DFT results

At the DFT-PBEsol level, NiTe (P63/mmc) (on the lattice of PdTe) shows a net moment of 0.00 μB per atom. According to DFT (LDA), fluorite-type PtSn$_{2}$ (+3% strain along the [111] axis, no transverse cell relaxation) has a density of states within about 0.2 eV of the Fermi level of 0.368 states/eV per atom and a mean Fermi velocity of 8.669 10⁵ m/s. At the DFT-PBEsol level, Ta2WN3 (P-6) (remark: without LO-TO splitting) shows a top optical phonon of 670 cm⁻¹. According to DFT-PBEsol, AgCuI$_{2}$ (#115) has a shear modulus (Hill average) of 10.23 GPa, a Young's modulus (Hill average) of 28.34 GPa, a highest zone-centre vibration of the computed cell of 144.1 cm⁻¹, a Poisson's ratio (Hill average) of 0.385, a longitudinal speed of sound in a polycrystal of 3.028 km/s and a transverse speed of sound in a polycrystal of 1.311 km/s. According to DFT-PBEsol, α-ThSi2-type LaSi2 (I41/amd) (on the lattice of SrSi2) has a density of states within about 0.2 eV of the Fermi level of 0.478 states/eV per atom, a Drude plasma energy (mean over directions) of 4.839 eV, a Drude plasma energy (in the basal plane) of 4.915 eV, a Drude plasma energy (along c) of 4.684 eV, a resistivity times mean free path, ρλ (mean over directions) of 14.05 10⁻¹⁶ Ω m² and a resistivity times mean free path, ρλ (in the basal plane) of 13.74 10⁻¹⁶ Ω m². According to PET-OMat-S+D3(BJ) (machine-learned potential), niobium iron antimonide (NbFeSb) (#216) has a mean lattice thermal conductivity at 300 K of 30.04 W/(m K) and a mean lattice thermal conductivity at 300 K with a single isotope of each element of 30.35 W/(m K). Experiment gives it a thermal conductivity of 17.3 W/(m K) (polycrystal, 99% dense, 295 K, less the electrons' part, laser flash). According to DFT-PBEsol, BGaPSb (#156) (+2% isotropic strain within the (0001) plane) has a calculated smallest direct gap of 0.517 eV. According to DFT-PBEsol, zirconium carbide (ZrC) (#225) (constrained to the TaC lattice) has a density of states within about 0.2 eV of the Fermi level of 0.136 states/eV per atom, a Drude plasma energy (mean over directions) of 3.604 eV and a resistivity times mean free path, ρλ (mean over directions) of 25.68 10⁻¹⁶ Ω m². At the DFT-PBEsol level, zinc silicon nitride (ZnSiN$_{2}$) (#166) (uniaxial strain ∥ [1$\bar{1}$00]: +3%) shows a shear modulus (Hill average) of 117.4 GPa, a Young's modulus (Hill average) of 301.3 GPa, an energy relative to the unstrained cell of 9.938 meV/atom, a uniaxial stress, positive in tension of 12.55 GPa and a Poisson's ratio (Hill average) of 0.283. According to BLYP, NiSiTi (#216) (remark: doubtful: it includes the strain energy of another functional's geometry) has an energy of formation of -0.69 eV per atom. According to DFT-PBEsol, C$_{2}$SiTa (#115) has a volume of 12.1 Å³ per atom. According to HSE06+D3(BJ), wurtzite ZnSe (P63mc) has a calculated smallest direct gap of 2.491 eV. Experiment gives it a band gap of 2.83 eV (wurtzite). According to rigid-ion Morse (force field), rutile germanium dioxide (-0.5% isotropic strain within the (001) plane) has an energy relative to the unstrained cell of 0.744 meV/atom and a mean in-plane stress, positive in tension of -2.571 GPa. At the PET-OMAD-S (machine-learned potential) level, PtRuTa$_{2}$ (#139) shows a shear modulus (Hill average) of 85.37 GPa, a Young's modulus (Hill average) of 230.3 GPa, an elastic constant C11 of 306.0 GPa, an elastic constant C12 of 233.5 GPa, an elastic constant C13 of 201.6 GPa and an elastic constant C33 of 408.6 GPa. According to DFT-PBEsol, fluorite calcium fluoride has a volume of 13.3 Å³ per atom. In the lab, it shows a volume of 13.59 Å³/atom (diffraction). At the DFT-PBEsol level, CNNbTi (#123) shows a volume of 10.2 Å³ per atom.